First-principles data

[r²SCAN+U+rVV10] trigonal Ti2Ge2F15 (space group #143): average volume per atom = 17.9 A^3/atom
[r²SCAN] rhombohedral arsenious oxide (space group #167): average volume per atom = 18.0 A^3/atom [measured: As2O3 (P21/c): volume = 16.34 Å³/atom (298 K, diffraction)]
[r²SCAN+rVV10] monoclinic Al2Ca3As4 (space group #15): average volume per atom = 23.9 A^3/atom
[r²SCAN] tetragonal Ga3NiYCa (space group #115): average volume per atom = 20.4 A^3/atom
[r²SCAN] monoclinic Sc7C5 (space group #12): average volume per atom = 14.2 A^3/atom
[r²SCAN] Ta3Ge2C2 (space group P63/mmc): average volume per atom = 14.1 A^3/atom
[r²SCAN] tetragonal Sc2CF (space group #141): average volume per atom = 12.8 A^3/atom
[r²SCAN+rVV10] monoclinic Sc10CsTe12 (space group #10): average volume per atom = 29.7 A^3/atom